DFT results

rhombohedral Al1 Po1 Si1 in R-3m, (0001)-oriented surface / DFT-r2SCAN / surface energy per unit area 0.04 J/m2
trigonal Cu1 Ni1 Sb2 in P-3m1 / DFT-r2SCAN / heat of formation -0.13 eV per atom
trigonal Mn1 Ni7 O16 in P-3m1 / r²SCAN+U+rVV10 / heat of formation -0.80 eV per atom
CuMg2GaSe4 in I-4 / DFT-r2SCAN / heat of formation -1.00 eV per atom
Rb2Cu2SnTe4 in Fmm2 / r²SCAN+rVV10 / magnetic moment per atom 0.00 μB per atom
tetragonal Al3 Cu1 P2 Se2 in P-4m2 / DFT-HSE06 / computed band gap E$_{g}$ 1.89 eV
BaSBr in Immm / PBEsol ΔSCF, scaled to measurement / estimated lowest 4f→5d absorption energy of Ce³⁺ 2.97 eV
monoclinic Ag4 In4 O32 Se7 Te1 in Cm, carriers: electrons / DFT-HSE06 / minimum vertical separation between the two lowest conduction bands near the CBM (HSE06, up to 5 eV) 1.58 eV
trigonal Cd3 S1 Te2 in P3m1 / DFT-HSE06 / computed band gap E$_{g}$ 0.99 eV
cubic Co1 Ge1 V6 in Pm-3, (100)-oriented surface / DFT-r2SCAN / E$_{ad}$ (intact H$_{2}$O, r2SCAN) -1.15 eV
monoclinic B2 O5 Sr1 Zn1 in C2 / DFT-r2SCAN / heat of formation -2.61 eV per atom
pilsenite (Bi$_{4}$Te$_{3}$) / r²SCAN+rVV10 / ρ$_{calc}$ 8.32 g/cm^3 / energy above the convex hull of competing phases -8 meV/atom / cohesive energy 2.71 eV per atom / electronic DOS g(E$_{F}$) 0.02 per eV per atom; vs measured: density 8.45 g/cm³ (pilsenite)